{"compound": "GaIn₂AsSb₂", "space_group": "C2", "method": "DFT (PBEsol)", "lattice constant a [Å]": 6.856, "lattice constant b [Å]": 13.48, "lattice constant c [Å]": 3.767, "density [g/cm³]": 7.046, "mean distance to the nearest neighbour [Å]": 2.785}
{"compound": "BiPbFeSr", "space_group": "I4/mmm", "method": "MACE-MPA-0 (machine-learned potential)", "remark": "not the ground state", "volume [Å³ per atom]": 28.3}
{"compound": "chalcopyrite-type zinc silicon phosphide", "system": "on the lattice of ZnGeP2", "experiment": "unstrained ZnSiP2 (I-42d): static permittivity 11.52 (average over crystal directions)", "method": "DFT (PBEsol)", "static dielectric constant": 12.9}
{"compound": "BiSbTe₃", "space_group": "R3m", "system": "at 6 GPa", "method": "DFT (PBEsol)", "remark": "doubtful: the k-mesh, or the interpolation on it, may be too coarse", "density of states within about 0.2 eV of the Fermi level [states/eV per atom]": 0.356}
{"compound": "AlB₂As₃", "space_group": "P-6m2", "system": "at 2 GPa", "method": "PBE+D3(BJ)", "density of states within about 0.4 eV of the Fermi level [states/eV per atom]": 0.261}
{"compound": "SrPbTi2O6", "space_group": "P4/mmm", "system": "-2% biaxial strain in the (001) plane", "method": "DFT (r2SCAN)", "remark": "doubtful", "mean electron effective mass [electron masses]": 0.65}
{"compound": "Ga₃InN₄", "space_group": "P3m1", "experiment": "Ga3InN4 (alloy, P63mc): band gap 2.55 eV (film, 105 nm, 295 K, optical transmission)", "method": "GW (G0W0 from PBE)", "computed band gap [eV]": 1.49}
{"compound": "hafnium oxysulfide", "space_group": "P2₁3", "method": "HSE06@PBE", "computed band gap [eV]": 4.10}
{"compound": "zinc silicate phase II", "system": "+2.4% uniaxial strain along [001]", "method": "DFT (PBEsol)", "mean electron effective mass [electron masses]": 0.33}
{"compound": "Mo₂TaC₃", "space_group": "P-6m2", "system": "-1.6% uniaxial strain along [0001]", "method": "DFT (PBE)", "lattice constant a [Å]": 2.970, "lattice constant c [Å]": 16.82, "density [g/cm³]": 10.57, "mean distance to the nearest neighbour [Å]": 2.197, "shortest distance from Ta to its first shell of neighbours [Å]": 2.230, "longest distance from Ta to its first shell of neighbours [Å]": 2.273}
{"compound": "Sn3S2Se4", "space_group": "C2/m", "system": "+1% biaxial strain in the (100) plane", "method": "PBE0@PBE", "computed band gap [eV]": 1.83}
{"compound": "TiSnPb₂S₆", "space_group": "Amm2", "system": "at 4 GPa", "method": "hybrid DFT (HSE06)", "computed smallest direct gap [eV]": 1.001}
{"compound": "ZnSnO3", "space_group": "Ibam", "method": "DFT (PBE)", "density [g/cm³]": 4.321, "mean distance to the nearest neighbour [Å]": 1.970, "lattice constant a [Å]": 10.44, "lattice constant b [Å]": 11.40, "lattice constant c [Å]": 5.998, "mean distance from the Sn site to its 4 nearest neighbours [Å]": 1.962}
{"compound": "cobalt monosilicide", "space_group": "P6₃/mmc", "method": "MACE-MPA-0 (machine-learned potential)", "volume [Å³ per atom]": 14.9}
{"compound": "sodium arsenide", "space_group": "P6₃/mmc", "method": "PET-OMat-S (machine-learned potential)", "remark": "without LO-TO splitting", "highest zone-center phonon frequency [cm⁻¹]": 201}
{"compound": "AuHg", "space_group": "P63/mmc", "method": "DFT-LDA", "density of states within about 0.2 eV of the Fermi level [states/eV per atom]": 0.242, "mean Fermi velocity [10⁵ m/s]": 11.62}
{"compound": "wurtzite indium arsenide", "experiment": "InAs (F-43m): bulk modulus 58 GPa (300 K)", "method": "DFT (PBE)", "bulk modulus [GPa]": 48}
{"compound": "Zr2Ti2Ge3Si5", "space_group": "C2", "method": "DFT (PBEsol)", "density of states within about 0.4 eV of the Fermi level [states/eV per atom]": 0.348}
{"compound": "NbTaN₂", "space_group": "P3m1", "method": "DFT (PBE)", "volume [Å³ per atom]": 13.2}
{"compound": "wurtzite SiGe", "space_group": "P6₃mc", "method": "MACE-MPA-0 (machine-learned potential)", "volume [Å³ per atom]": 21.9}
{"compound": "V2O5", "space_group": "Cmmm", "experiment": "V2O5 (Pmmn): formation enthalpy -1550 kJ/mol (298 K, Kubaschewski thermochemical tables)", "method": "DFT (PBE)", "formation energy [eV per atom]": -2.14}
{"compound": "ZnSnO₂", "space_group": "P4mm", "system": "at 1.5 GPa", "method": "HSEsol", "computed smallest direct gap [eV]": 2.461}
{"compound": "TiSiC₂", "space_group": "P6₃mc", "system": "-1.5% uniaxial strain along [0001]", "method": "LAK", "energy relative to the unstrained cell [meV/atom]": 2.868, "uniaxial stress, positive in tension [GPa]": -5.345}
{"compound": "MoWS₄", "system": "2D sheet", "method": "PET-MAD-S 1.6 (machine-learned potential)", "formation energy [eV per atom]": -0.80}